Task: estimate the r²SCAN result for a (112̄0)-oriented surface of MgCdSSe [P3m1] (8.3 Å thick).
Answer: ionization energy 6.53 eV

Q: What does PET-OMat-S+D3(BJ) (machine-learned potential) give for a two-dimensional crystal of Hf₃S₅Se [R3] (3-layer-thick film)?
A: The cleavage energy is 0.43 J/m².

Task: estimate the LDA result for a two-dimensional crystal of Sb₂Se₃ [Pnma] (4-layer-thick film).
Answer: ionization energy 5.22 eV
Experiment gives Sb2Se3 (orthorhombic, Pbnm setting, Pnma) an ionisation energy of 5.13 eV ((100) face, XPS valence band edge and secondary electron cut-off).

Q: What does PBEsol give for a (1 0 0)-oriented surface of MoReNi₄ [C2/m] (7.6 Å thick)?
A: The work function is 4.72 eV.